Computed values

## Cs₂FeO₂F (space group No. 20)
DFT-PBE results
density: 4.08 g/cm³
energy above competing phases: 133 meV/atom
cohesive energy: 4.02 eV/atom

## ZrAl₈C₇ (space group No. 166)
DFT-r2SCAN results
formation energy: -0.3 eV/atom

## LuMnO3 (space group Pnma)
r2SCAN+U+rVV10 results
volume: 11 Å³/atom
observed: LuMnO3 (P63cm): volume 11.96 Å³/atom (293 K, diffraction)

## Cd(H₂PO₂)₂ (cadmium phosphinate) (space group No. 15)
r2SCAN+rVV10 results
volume: 12 Å³/atom
observed: volume 12.05 Å³/atom (293 K, diffraction)

## PbSn₂Br₆ (space group No. 148)
r2SCAN+rVV10 results
magnetic moment: 0.0 μB/atom

## Ag₃Cr₂F₁₂ (space group No. 147), transition: Curie
PBE+U linear response results
Curie-Weiss temperature by linear response: -204 K
magnon bandwidth by linear response: 185 meV
spin-wave stiffness by linear response: 616 meV Å²

## ScRuSn (space group No. 189)
DFT-r2SCAN results
formation energy: -0.5 eV/atom

## CsPt4Si4 (space group I4/m)
DFT-r2SCAN results
density: 9.86 g/cm³
energy above competing phases: 82 meV/atom
cohesive energy: 5.26 eV/atom
states at Fermi level: 0.23 per eV per atom

## RbCrCl₃ (space group No. 140)
r2SCAN+U results
lead of parallel spins with both orders on one structure: 8.6 meV per magnetic atom
change of the lead of parallel spins for each 1% more volume: -1.37 meV per magnetic atom
excess volume of parallel spins over the opposed order: -0.56 %
size of the moments with parallel spins over that in the opposed order: 1.00

## SrCu₂O₃ (space group No. 65)
r2SCAN+rVV10 results
formation energy: -1.6 eV/atom

## Li₄BO₂I₃ (space group No. 5)
DFT-PBE results
computed least direct gap: 3.67 eV

## FeCl₃ (iron(III) chloride) (space group No. 167), transition: Néel
r2SCAN+U+rVV10 fit to orders results
Curie-Weiss temperature by the fit to orders: -574 K
magnon bandwidth by the fit to orders: 49 meV
magnon speed by the fit to orders: 19.3 km/s
observed: FeCl3 (R-3): Curie-Weiss temperature -11.5 K

## LiIrPtGa₄ (space group No. 123)
DFT-r2SCAN results
bulk modulus: 136 GPa

## Hf3MoRe5 (space group P-3m1)
DFT-r2SCAN results
bulk modulus: 262 GPa

## CsLi₂Au₃S₃ (space group No. 51)
r2SCAN+rVV10 results
volume: 23 Å³/atom

## LaMgIr₂Si (space group No. 129)
DFT-PBE results
formation energy: -0.6 eV/atom